compound, space group, case, theory, remark, result, observed
IrCo2, P-3m1, "+2.4% uniaxial strain along [0001], other dimensions held", DFT (LDA), not the ground state, calculated E_gap 0.00 eV, -
Co2FeIn, P4/mmm, -, MACE-MPA-0 (machine-learned potential), -, cell volume per atom 13.5 Å³ per atom, Co2FeIn (Fm-3m): volume 11.67 Å³/atom (diffraction)
In2S3, I41/amd, "(001) biaxial strain, ε = -0.5%", DFT (LDA), -, calculated E_gap 0.96 eV, "unstrained In2S3 (β, I41/amd): band gap 2.0 eV (direct)"
IrRuNa4O6, C2, -, DFT (PBE), doubtful: the gap is so narrow that the bands may be inverted, reciprocal of the direction-averaged inverse hole effective mass 2.097 m₀, -